DFT results

HgZn$_4$SeTe$_4$ in Cm was studied in mBEEF, where its calculated smallest direct gap equals 0.834 eV.
Within HSE06 hybrid DFT, Te in P3$_1$21 (strained +5.4% in shear between [11-20] and [1-100]) is found to have a calculated energy band gap of 0.92 eV. In experiments on unstrained Te (P3121), the band gap is 0.33 eV.
Within r2SCAN meta-GGA, HfTi$_2$PdNi$_3$P$_4$ in Pm ((001) biaxial strain, ε = +1%) is found to have a longest Pd–neighbour distance in the first coordination sphere of 3.034 Å and a lattice strain Δd/d$_0$ of the (001) planes of -0.739 %.
Within AM05, NbMoAuAl$_5$ in Pmm2 (remark: doubtful: it includes the strain energy of another functional's geometry) is found to have a formation energy of -0.36 eV/atom.
Within DFT (PBEsol), CrZrN$_2$ in C2/m (↑↑↓ spin order) is found to have a net spin moment of 0.21 Bohr magnetons per atom.
Within r2SCAN meta-GGA, YFeCo in Imma is found to have a density of 7.008 g/cm3, an average distance from each atom to its closest neighbor of 2.674 Å, a lattice parameter a of 5.229 Å, a b lattice parameter of 5.259 Å, a c-axis lattice parameter of 7.019 Å and an average of the 16 shortest interatomic distances from the Y site of 3.054 Å.
Within LAK, YAu$_2$GaAl in P4/nmm is found to have a formation energy of -0.65 eV/atom.
Within r2SCAN meta-GGA, Li2MgSi in F-43m is found to have a lattice parameter a of 6.341 Å, a density of 1.727 g/cm3 and an average distance from each atom to its closest neighbor of 2.746 Å.
Within r2SCAN meta-GGA, Hg$_3$SnSeTe$_3$ in R3m is found to have a formation energy of -0.15 eV/atom.
Y3Pd2Mg in P4/mmm was studied in DFT (PBEsol), where its formation energy equals -0.60 eV/atom.
Within r2SCAN meta-GGA, AgGe2Te3 in C2/m (C2/m order) is found to have a volume of 25.6 Å³ per atom.
Within DFT (PBEsol), Cd$_2$ZnC$_{10}$N$_4$O$_8$H$_{14}$Cl$_4$ in P-1 is found to have a θ$_D$ from elastic constants of 270.1 K.
Within DFT (PBEsol), Np$_3$Te$_4$ in I-43d (remark: doubtful) is found to have a formation energy of -0.50 eV/atom.
Cu$_3$SbSe$_4$ in I-42m (+2% strain along [001], no Poisson relaxation) was studied in AM05, where its mean density of states in a window of roughly ±0.2 eV centred on E$_F$ equals 0.417 states/eV per atom, its ΔE vs. the undeformed cell equals 2.507 meV atom⁻¹ and its uniaxial normal stress (compression negative) equals 1.636 GPa.
La$_2$AlSi$_2$ in Immm was studied in r2SCAN meta-GGA, where its θ$_D$ from elastic constants equals 355.3 K.
Within optB88-vdW, NbW$_3$S$_7$Se in P3m1 (under 4 GPa pressure) is found to have a mean density of states in a window of roughly ±0.4 eV centred on E$_F$ of 0.219 states/eV per atom.